Calculated properties

formula  space group  system  theory  remark  result  measured
monoclinic H1 O3 P1 Sn1  Cc  -  r2SCAN+rVV10  -  shear modulus 20 GPa; Young's modulus 46 GPa  -
fcc Co  -  (111) face  DFT (r2SCAN)  -  E_vac − EF 5.10 eV  Co (fcc, Fm-3m): work function = 5 eV
hexagonal B1 Cl1 Mg2 N2  P-6m2  -  r2SCAN+rVV10  -  enthalpy of formation -1.36 eV/atom  -
trigonal ordered Ge0.25Si0.75  P-3m1  -  r2SCAN+rVV10  -  net spin moment 0.00 μ_B/atom  -
hexagonal ordered InSe0.75S0.25  P6_3mc  (11-20) face  DFT (r2SCAN)  on (11−20), C next to In, H to Se  dissociation barrier of adsorbed CH4 (r2SCAN) 1.54 eV; dissociative adsorption barrier of gas-phase CH4 (r2SCAN) 1.37 eV; final-state energy for CH4 dissociation onto adjacent sites (r2SCAN) 0.30 eV; ETS(CH4 dissociation, r²SCAN) 1.37 eV  -
tetragonal ordered Mg0.5Zn0.5O  P4/mmm  -  G0W0 with the Bethe-Salpeter equation (from r2SCAN)  estimated for the indirect exciton, with the direct one at 5.25 eV  calculated optical energy gap from BSE on top of G0W0 3.94 eV  Mg0.5Zn0.5O (alloy): band gap = 4.5 eV (film, metastable solid solution)
Ba5In4Sn4Br2  R-3m  -  r2SCAN+rVV10  -  bulk modulus K 34 GPa  -
monoclinic N48 Ru1 W7 Zr24  Cm  (021) face  DFT (r2SCAN)  -  surface energy σ 1.00 J m-2  -
weberite-type La3TaO7  -  (110) face  DFT (r2SCAN)  -  surface energy σ 1.01 J m-2  -
monoclinic La17Cu6CmO36  C2/m  -  r2SCAN+U  -  atomic volume 14.8 Å^3/atom  -
triclinic C10 In1 N20 Zn9  P1  non-spin-polarized  DFT (r2SCAN)  -  enthalpy of formation -0.11 eV/atom  -
tetragonal ordered Ta0.5Nb0.5C  P4/nmm  -  DFT (r2SCAN)  -  enthalpy of formation -0.67 eV/atom  -
NbNi4Bi  P4/nmm  -  DFT (r2SCAN)  -  bulk modulus K 72 GPa  -
wurtz-stannite Cu2CdSiS4  -  -  r2SCAN+rVV10  -  atomic volume 18.9 Å^3/atom  volume = 19.24 Å³/atom (diffraction)
rhombohedral Al3 Rh1 S6  R3  -  DFT (r2SCAN)  -  enthalpy of formation -1.04 eV/atom  -
rhombohedral O12 Rb2 Te3 Zr1  R-3m  -  DFT (r2SCAN)  -  enthalpy of formation -1.76 eV/atom  -
orthorhombic As8 Sr3 Te3  Pmn2_1  -  hybrid DFT (HSE06)  -  calculated bandgap 0.81 eV  -
rhombohedral Au2 N3 Ti4  R-3m  -  DFT (r2SCAN)  -  net spin moment 0.00 μ_B/atom  -
orthorhombic Nd2 S2 Se1  Pnma  -  r2SCAN+rVV10  -  atomic volume 24.5 Å^3/atom  -
monoclinic Bi2 O6 Sb1 Y1  P2/c  element: O, temperature: 1200, vacancies: 2  PET-MAD corrected by r2SCAN+U, by classical dynamics  -  log10 O self-diffusivity (or upper limit) in MD simulations with a DFT-corrected force field at T = 1200 K and 2% O-site vacancy concentration -5.91 cm²/s; log₁₀ of the 1200 K O ionic conductivity σ (O vacancy fraction 2%, may be an upper limit) -0.49 log₁₀ of S/cm; Arrhenius barrier E_act for O diffusion at a vacancy fraction of 2% on O sites, by MD with a DFT-corrected force field 0.80 eV  -
monoclinic Ir2 K6 O9  P2_1/c  -  DFT (r2SCAN)  -  density ρ 4.24 g cm⁻³; E_compound − E_competing phases 5 meV atom⁻¹; cohesive energy of the solid 3.99 eV/atom  -
orthorhombic Cr1 Ge1 O8 Te1  C222_1  -  hybrid DFT (HSE06)  -  calculated direct band gap 3.50 eV; calculated band-gap energy (incl. SOC) 3.43 eV  -
trigonal C4 Hf2 O2 Rb1 Ti3  P-3m1  -  DFT (r2SCAN)  -  shear modulus 128 GPa; Young's modulus 313 GPa  -
hexagonal C1 La2 Si3 Y3  P6_3/mcm  -  DFT (r2SCAN)  -  density ρ 4.90 g cm⁻³; cohesive energy of the solid 5.28 eV/atom; density of states at the Fermi level 0.675 per eV per atom  -
rhombohedral Fe6 Ga1  R-3m  (10-10) face  DFT (r2SCAN)  -  surface energy σ 2.40 J m-2  -
trigonal O9 Sc2 V4  P-3c1  -  hybrid DFT (HSE06)  -  calculated direct band gap 2.56 eV; density ρ 4.57 g cm⁻³; E_compound − E_competing phases 41 meV atom⁻¹  -
Mg2PtGa  Fm-3m  (210) surface  DFT (r2SCAN)  -  E_vac − EF 3.75 eV  -
tetragonal Lu2 O7 Si2  P4_12_12  (101) face  DFT (r2SCAN)  -  surface energy σ 1.40 J m-2  -
orthorhombic Ag1 I4 Tl3  Pmmn  (103) face  r2SCAN+rVV10  -  surface energy σ 0.25 J m-2  -
DyAuS2  R-3m  -  hybrid DFT (HSE06)  -  atomic volume 26.9 Å^3/atom  -
monoclinic As1 In3 Se3  Cm  -  r2SCAN+rVV10  -  indirect exciton binding energy including ionic screening 0.0089 eV; binding energy of the lowest excitonic state corrected for screening by lattice polarisation 0.0089 eV; ground-state exciton radius with lattice screening 62.7 Å; relative decrease in exciton binding energy from phonon screening (lowest exciton, direct or indirect) 53 %; phonon energy at which the cumulative ionic screening reaches 90% of its total 31 meV  -
hexagonal Ba3 Ga1 N3  P6_3/m  -  DFT (r2SCAN)  -  bulk modulus K 45 GPa  -